DFT results

MnSrTeO₆ (P312, No. 149) by HSE06 -> electronic part of the relative permittivity (ε_el) 3.84, refraction index 1.96, birefringence 0.342, sub-bandgap reflectance 0.105, optical polarizability 14.1 Å³ per formula unit
PdBaNaH₃ (P6₃/mmc, No. 194) by r2SCAN -> electronic part of the relative permittivity (ε_el) 5.51, ionic part of the relative permittivity 8.70, refraction index 2.35, birefringence 0.234, sub-bandgap reflectance 0.162, optical polarizability 13.8 Å³ per formula unit
Mg₂TeSe (Cm, No. 8) by HSE06 -> electronic part of the relative permittivity (ε_el) 4.64, refraction index 2.15, birefringence 0.003, sub-bandgap reflectance 0.134, optical polarizability 15.4 Å³ per formula unit
CuB₂O₄ (I4̄2d, No. 122) by HSE06 -> electronic part of the relative permittivity (ε_el) 3.15, refraction index 1.77, birefringence 0.023, sub-bandgap reflectance 0.078, optical polarizability 6.16 Å³ per formula unit; vs experiment: refractive index = 1.75 (at 589 nm), size of the birefringence = 0.0031 (at 800 nm, 293 K, static birefringence at the 1.55 eV probe energy)